Simulation summary

## orthorhombic Na₄AuCoO₅ in Cmcm, No. 63, Vac_Au×, supercell of 44 atoms
r²SCAN+rVV10 results
calculated widest gap near the Fermi level: 0.515 eV
calculated gap between filled and empty levels: 0.000 eV

## α-cristobalite SiO2 in P41212, neutral Si interstitial, 24-atom cell
LMBJ results
remark: doubtful
calculated widest gap near the Fermi level: 3.234 eV
observed: undoped SiO2 (amorphous, fused silica): band gap 9.0 eV (298 K)

## monoclinic ordered Cd₀.₈Hg₀.₂S₀.₆Te₀.₄ in Cm, No. 8, Se_Te (next to 2 Cd and 2 Hg), 1 of 6 replaced
WC results
calculated widest gap near the Fermi level: 0.220 eV
calculated gap between filled and empty levels: 0.220 eV

## monoclinic Si₆Ge₅Sn in Pm, No. 6, B_Si (site 4 of 6), 1 of 24 replaced
HSE06 results
remark: doubtful: the k-mesh, or the interpolation on it, may be too coarse
calculated widest gap near the Fermi level: 0.702 eV

## monoclinic ScO₂ in C2/m, No. 12
GW (G0W0@r²SCAN) results
calculated widest gap near the Fermi level: 5.631 eV
calculated gap between filled and empty levels: 5.631 eV

## Cd3Hg3S4Se2 in P3m1, neutral S vacancy (site 1 of 4), 36-atom cell
HSE06 results
remark: doubtful
calculated widest gap near the Fermi level: 0.997 eV

## rhombohedral ordered Hg₀.₄Zn₀.₆S₀.₆Se₀.₄ in R3m, No. 160
r²SCAN+SOC results
calculated widest gap near the Fermi level: 0.273 eV
calculated gap between filled and empty levels: 0.273 eV

## langasite-type Ca₃Ga₃Si₂TaO₁₄, N_O (next to 1 Ga and 1 Si), 1 of 28 replaced
HSE06 results
remark: doubtful
calculated widest gap near the Fermi level: 3.027 eV

## monoclinic PbBiO₂Cl in P2₁/m, No. 11, As_Bi, 1 of 8 replaced
r2SCAN results
calculated widest gap near the Fermi level: 2.397 eV
calculated gap between filled and empty levels: 2.397 eV
observed: PbBiO2Cl (alloy, I4/mmm): band gap 2.4 eV (absorption edge in diffuse reflectance at ambient pressure)

## Cd2HgS3 in Cm, Se substituting for S (site 2 of 6), 1 in 18
HSE06 results
calculated widest gap near the Fermi level: 1.501 eV
calculated gap between filled and empty levels: 1.501 eV

## delafossite AgAlO2 in R-3m, Cr substituting for Ag, 25% Cr
DD-r²SCANH results
calculated widest gap near the Fermi level: 1.105 eV
calculated gap between filled and empty levels: 1.105 eV
net spin moment of the cell: 5 μB
largest spin moment on one atom: 3.542 μB
observed: undoped AgAlO2 (3-layer polytype, R-3m): band gap 3.2 eV (powder, diffuse reflectance)

## cubic NaBaHgBi in F-43m, No. 216
PBEsol results
calculated widest gap near the Fermi level: 0.657 eV
calculated gap between filled and empty levels: 0.657 eV

## monoclinic MnSb₄Se₇ in C2/m, No. 12, Cuᵢ×, supercell of 36 atoms
HSE06 results
remark: not the ground state
calculated widest gap near the Fermi level: 0.525 eV
calculated gap between filled and empty levels: 0.206 eV
net spin moment of the cell: 14 μB
largest spin moment on one atom: 4.581 μB

## orthorhombic PdF₄ in Fdd2, No. 43
HSE06 results
calculated widest gap near the Fermi level: 3.084 eV
calculated gap between filled and empty levels: 3.084 eV

## MgCdSe2 in Pmc21, neutral Se vacancy (site 1 of 2), 32-atom cell
HSE06 results
calculated widest gap near the Fermi level: 2.568 eV
calculated gap between filled and empty levels: 2.568 eV

## MnTeMoO₆, N_O (3-fold site) in a sheet, 1 of 24 replaced
HSE06 results
remark: not the ground state; doubtful
calculated widest gap near the Fermi level: 1.273 eV

## 3R-AgInO₂, Se_In, 1 of 7 replaced
vdW-DF3-opt2 results
calculated widest gap near the Fermi level: 0.870 eV
calculated gap between filled and empty levels: 0.000 eV
observed: undoped AgInO2 (R-3m): band gap 2.0 eV

## rhombohedral ordered MgSe₀.₅Te₀.₅ in R-3m, No. 166, Vac_Se×, supercell of 52 atoms
PBEsol results
calculated widest gap near the Fermi level: 0.397 eV
calculated gap between filled and empty levels: 0.397 eV

## Chevrel-phase Mo₃S₄, Mn_Mo, 1 of 12 replaced
r2SCAN results
calculated widest gap near the Fermi level: 0.550 eV
calculated gap between filled and empty levels: 0.000 eV
observed: undoped Mo3S4 (Mo6PbS8 type, R-3): band gap 0 eV (a metal, no gap)

## post-titanite CaGe₂O₅, Cr_Ge (6-fold site), 1 of 8 replaced
RS-DDH results
calculated widest gap near the Fermi level: 3.626 eV
calculated gap between filled and empty levels: 3.626 eV
net spin moment of the cell: 2 μB
largest spin moment on one atom: 1.791 μB

## monoclinic MnI₂O₆ in P2₁, No. 4
PBEsol results
remark: not the ground state
calculated widest gap near the Fermi level: 0.855 eV
calculated gap between filled and empty levels: 0.855 eV

## orthorhombic MgLaNO in Pmc2₁, No. 26, Vac_O×, supercell of 32 atoms
HSE12s results
calculated widest gap near the Fermi level: 1.165 eV
calculated gap between filled and empty levels: 1.165 eV

## scheelite-type BaWO₄ in I4₁/a, No. 88, Ru_W, 1 of 8 replaced
HISS results
calculated widest gap near the Fermi level: 3.457 eV
calculated gap between filled and empty levels: 3.457 eV
net spin moment of the cell: 2 μB
largest spin moment on one atom: 1.003 μB

## rhombohedral SrAl₂As₂ in R-3m, No. 166, Vac_Al×, supercell of 35 atoms
HSE06 results
calculated widest gap near the Fermi level: 0.721 eV
calculated gap between filled and empty levels: 0.000 eV